LaTi3Si4 [Pm] by LDA -> mean density of states in a window of roughly ±0.2 eV centred on EF 0.553 states/eV per atom
NbWS2Se2 [P-6m2, No. 187], (0001)-plane biaxial strain: +3%, cell clamped out of plane by r²SCAN -> mean density of states in a window of roughly ±0.2 eV centred on EF 0.434 states/eV per atom
delafossite PdCoO2 [R-3m, No. 166] by GGA-PBE (remark: doubtful) -> mean density of states in a window of roughly ±0.2 eV centred on EF 0.172 states/eV per atom
Ta2VN3 [P-3m1, No. 164], under 1.5 GPa by LDA -> mean density of states in a window of roughly ±0.2 eV centred on EF 0.548 states/eV per atom
NbTiSi4 [F222, No. 22] by GGA-PBEsol -> mean density of states in a window of roughly ±0.2 eV centred on EF 0.257 states/eV per atom
La2TiFeO6 [P4/mmm, No. 123] by GGA-PBE -> mean density of states in a window of roughly ±0.2 eV centred on EF 0.306 states/eV per atom, DOS spin polarization near EF -41.55 %, largest local magnetic moment (spin contribution) 2.817 μB
211 MAX phase Nb2CAl by r²SCAN -> mean density of states in a window of roughly ±0.2 eV centred on EF 0.368 states/eV per atom
TiWAl6 [C2/m], -1.5% uniaxial strain along [010] by GGA-PBEsol -> mean density of states in a window of roughly ±0.2 eV centred on EF 0.217 states/eV per atom, E_strain 1.967 meV per atom, stress along the uniaxial loading direction (positive for tension) -2.770 GPa
Ni3Cu3Sn2 [Pm, No. 6], (001)-plane biaxial strain: +3%, cell clamped out of plane by LDA -> mean density of states in a window of roughly ±0.2 eV centred on EF 0.530 states/eV per atom, E_strain 25.05 meV per atom, average in-plane stress (tensile positive) 9.653 GPa
Ga4N3As [P3m1, No. 156] by GGA-PBEsol (remark: doubtful) -> mean density of states in a window of roughly ±0.2 eV centred on EF 0.108 states/eV per atom
Fe3Pt2Ni5 [C2/m] by LDA -> mean density of states in a window of roughly ±0.2 eV centred on EF 1.159 states/eV per atom, DOS spin polarization near EF -66.08 %, largest local magnetic moment (spin contribution) 2.784 μB
TiRuCoNi [F-43m, No. 216] by LDA -> mean density of states in a window of roughly ±0.2 eV centred on EF 1.010 states/eV per atom, mean Fermi speed 1.517 10⁵ m/s, DOS spin polarization near EF -44.98 %, largest local magnetic moment (spin contribution) 1.641 μB
L12 Pt3Ni [Pm-3m] by r²SCAN (remark: not the ground state) -> mean density of states in a window of roughly ±0.2 eV centred on EF 1.404 states/eV per atom, DOS spin polarization near EF -41.52 %, largest local magnetic moment (spin contribution) 1.044 μB
CoFe2Ni [Pmm2], on the lattice of CoPd2Ni by r²SCAN -> mean density of states in a window of roughly ±0.2 eV centred on EF 0.938 states/eV per atom, DOS spin polarization near EF -70.44 %, largest local magnetic moment (spin contribution) 3.091 μB
LiCuPbN2 [P-4m2], at 12 GPa by revPBE (remark: doubtful) -> mean density of states in a window of roughly ±0.2 eV centred on EF 0.109 states/eV per atom
TiNbCN [P4/mmm, No. 123] by GGA-PBE -> mean density of states in a window of roughly ±0.2 eV centred on EF 0.391 states/eV per atom, mean Fermi speed 7.053 10⁵ m/s, free-carrier plasma energy averaged over all directions 7.064 eV, intraband plasma frequency ωp (E ∥ ab) 6.877 eV, Drude plasma frequency for light polarized along c 7.424 eV, direction-averaged ρλ 7.055 10⁻¹⁶ Ω m²
rock-salt VN [Fm-3m] by GGA-PBE -> mean density of states in a window of roughly ±0.2 eV centred on EF 0.844 states/eV per atom
FeCo2Pd [P2/m, No. 10] by optB86b-vdW -> mean density of states in a window of roughly ±0.2 eV centred on EF 0.909 states/eV per atom, mean Fermi speed 2.981 10⁵ m/s, DOS spin polarization near EF -68.75 %, largest local magnetic moment (spin contribution) 2.717 μB
Hf2Si3C4Ge [R3m, No. 160], (0001) in-plane biaxial strain of +3% by LDA -> mean density of states in a window of roughly ±0.2 eV centred on EF 0.166 states/eV per atom
SrPd2As2 [I4/mmm, No. 139], (001) in-plane biaxial strain of +1% by GGA-PBE (remark: doubtful: the k-mesh, or the interpolation on it, may be too coarse) -> mean density of states in a window of roughly ±0.2 eV centred on EF 0.396 states/eV per atom
ZrMoN2 [P3m1, No. 156], with the lattice vectors of TiMoN2 by SCAN -> mean density of states in a window of roughly ±0.2 eV centred on EF 0.436 states/eV per atom, mean Fermi speed 2.463 10⁵ m/s
LaPt5 [P6/mmm, No. 191] by rSCAN -> mean density of states in a window of roughly ±0.2 eV centred on EF 0.676 states/eV per atom
Sr2Sc2CAs2 [P-6m2, No. 187] by r²SCAN (remark: doubtful) -> mean density of states in a window of roughly ±0.2 eV centred on EF 0.118 states/eV per atom
PdS [P63mc, No. 186] by LDA -> mean density of states in a window of roughly ±0.2 eV centred on EF 0.888 states/eV per atom, mean Fermi speed 4.277 10⁵ m/s
PbCdH4 [P4/mmm] by GGA-PBE -> mean density of states in a window of roughly ±0.2 eV centred on EF 0.110 states/eV per atom
VNbS4, atomically thin sheet, +4% equibiaxial in-plane strain by optB86b-vdW -> mean density of states in a window of roughly ±0.2 eV centred on EF 0.586 states/eV per atom, DOS spin polarization near EF -43.28 %, largest local magnetic moment (spin contribution) 0.877 μB
CaBe2Ge2-type SrPt2As2, +0.75% uniaxial strain parallel to [100] by GGA-PBEsol (remark: doubtful: the k-mesh, or the interpolation on it, may be too coarse) -> mean density of states in a window of roughly ±0.2 eV centred on EF 0.618 states/eV per atom
Ti3VO6 [Pm, No. 6] by GGA-PBE -> mean density of states in a window of roughly ±0.2 eV centred on EF 0.412 states/eV per atom, DOS spin polarization near EF 2.15 %, largest local magnetic moment (spin contribution) 0.349 μB
NiFe [C2/m, No. 12], +1.5% uniaxial strain parallel to [010] by PW91 -> mean density of states in a window of roughly ±0.2 eV centred on EF 0.958 states/eV per atom, mean Fermi speed 2.631 10⁵ m/s, DOS spin polarization near EF -64.90 %, largest local magnetic moment (spin contribution) 2.570 μB; vs experiment: unstrained NiFe (alloy, Fm-3m): ordered moment 2.6 μB (for Fe, neutron diffuse scattering)
CuO [Cmce, No. 64], (001) in-plane biaxial strain of +2.4% by LAK -> mean density of states in a window of roughly ±0.2 eV centred on EF 0.575 states/eV per atom
NbMo3 [Cmmm, No. 65] by r²SCAN -> mean density of states in a window of roughly ±0.2 eV centred on EF 0.475 states/eV per atom, mean Fermi speed 7.085 10⁵ m/s
RuFe2Ni [P4/mmm, No. 123], +3% uniaxial strain parallel to [001] by GGA-PBEsol -> mean density of states in a window of roughly ±0.2 eV centred on EF 1.480 states/eV per atom, mean Fermi speed 2.013 10⁵ m/s, DOS spin polarization near EF -19.69 %, largest local magnetic moment (spin contribution) 2.334 μB, stress along the uniaxial loading direction (positive for tension) 4.117 GPa